Calculated properties

According to LDA, the (001) face of ordered Hf₀.₂Ti₀.₈N (Immm) (film 22.7 angstroms in thickness) has an electron work function of 3.39 eV.
According to PBEsol, the (110) face of chalcopyrite copper indium ditelluride (film 6.5 angstroms in thickness) has an E_vac − E_VBM of 4.85 eV.
According to PBEsol, the (112̄0) face of ordered CdS₀.₅Se₀.₅ (R3m) (film 8.4 angstroms in thickness) has an electron affinity χ of 4.34 eV.
According to HSE06@PBE, a neutral Oᵢ center in B1 zinc(II) oxide (32-atom supercell) has a calculated widest band gap in the vicinity of the Fermi level of 2.640 eV and a calculated highest occupied to lowest unoccupied eigenvalue gap of 2.640 eV. In experiments on ZnO (phase not stated), the band gap is 3.4 eV (intrinsic, undoped).
According to r2SCAN, LaRu₃B₂ (P6/mmm) has an atomic volume of 13.6 Å³/atom. Experiment gives it a volume of 13.63 Å³/atom (diffraction).
At the PBE level, a neutral Si_Ta center in Ta₂NbSi₆ (C222) (36-atom supercell) shows a density of states N(E) averaged over approximately EF ± 0.4 eV of 0.327 states/eV per atom.
At the PBE level, a Ti_Ta center in C15 TaV₂ (sublattice concentration 1/8) (remark: doubtful) shows a density of states N(E) averaged over approximately EF ± 0.4 eV of 1.112 states/eV per atom.
According to HSE06, a freestanding sheet of Pt₃Se₅S (remark: doubtful) has an electron affinity χ of 4.21 eV.
At the LAK level, ScTiAl₂O₆ (R3) (remark: doubtful) shows a density of states N(E) averaged over approximately EF ± 0.4 eV of 0.354 states/eV per atom and a spin polarization near EF of 99.98 %.
At the PBEsol level, a neutral Vac_F center in Cu₂NF (P4̄m2) (32-site supercell, all Δμ = 0 relative to the elemental phases) (remark: doubtful: it includes the strain energy of another functional's geometry) shows a defect formation energy of 3.88 eV.
At the SevenNet-l3i5 (machine-learned potential) level, a Mn_Ga center (site 1 of 4) in InGa₂N₃ (P3m1) (sublattice concentration 1/12) shows a substitution energy E_sub of 1.18 eV.
At the PBEsol level, a Te_P center in ordered GaAs₀.₇₅P₀.₂₅ (P4̄3m) (sublattice concentration 1/4) shows a calculated widest band gap in the vicinity of the Fermi level of 0.587 eV and a calculated highest occupied to lowest unoccupied eigenvalue gap of 0.000 eV. When GaAs0.75P0.25 (alloy, F-43m) is measured, the band gap is 1.72 eV (film, photoluminescence).